Computed values

[rVV10] C₁₆H₁₀HgN₄O₂ (P1̄, No. 2), at 2 GPa: mean atomic volume = 9 Å³/atom; vs measured: C16H10HgN4O2 (P-1) at ambient pressure: volume 10.44 Å³/atom (85 K, diffraction)
[rev-vdW-DF2] AgCuN₂C₂O₂ (P1̄, No. 2), P-1 order with 0% unlike pairs: density of electronic states g(E) within roughly 0.4 eV on either side of the Fermi level = 0.250 states/eV per atom, relative energy E_rel (reference: C2/m ordering) = 54.54 meV/atom
[MACE-MPA-0 (machine-learned potential)] In₂CuCoNi₂ (P3m1, No. 156): G_Hill = 32.73 GPa, Young's modulus (Voigt–Reuss–Hill average) = 90.77 GPa, stiffness matrix element C11 = 223.4 GPa, stiffness matrix element C12 = 104.1 GPa, stiffness matrix element C13 = 75.77 GPa, stiffness matrix element C33 = 241.6 GPa
[DFT (r2SCAN)] CaGd3Se4 (Cmmm) (remark: not the ground state): formation energy from the elements = -2.1 eV per atom
[r²SCAN+D3(BJ)] CS14 (R-3m), at 1 GPa: lowest optical phonon frequency at Γ (imaginary shown as negative) = 35.76 cm^-1
[DFT (r2SCAN)] Co₅Te₈ (C2/m, No. 12): density of electronic states g(E) within roughly 0.4 eV on either side of the Fermi level = 0.405 states/eV per atom, spin polarization ratio near the Fermi energy = -4.25 %, maximum local spin moment = 1.479 μB
[rSCAN] VMg₂O₃ (P3̄m1, No. 164) (remark: doubtful: a missing or small moment may come from starting with too little spin, or none): formation energy from the elements = -2.6 eV per atom
[PET-OMat-S (machine-learned potential)] GaCuAu₂ (P4/mmm, No. 123): stiffness matrix element C44 = 38.05 GPa, Voigt-Reuss-Hill Poisson ratio ν_VRH = 0.423, polycrystalline longitudinal elastic wave velocity v_l = 3.156 km/s, shear sound speed (polycrystalline) = 1.150 km/s, Debye characteristic temperature from elastic data = 154.4 K
[BEEF-vdW] Ti5Ni6Cu (Immm): density of electronic states g(E) within roughly 0.4 eV on either side of the Fermi level = 1.064 states/eV per atom
[rev-vdW-DF2] AgSnGaF6 (P3): mean atomic volume = 14 Å³/atom
[hybrid DFT (HSE06)] Ga₂STe₂ (Imm2, No. 44): calculated energy band gap = 2.4 eV
[DFT-PBEsol] YbNaCs₂I₆ (Fm3̄m, No. 225) (remark: doubtful): harmonic mean of the directional hole effective masses = 0.928 m₀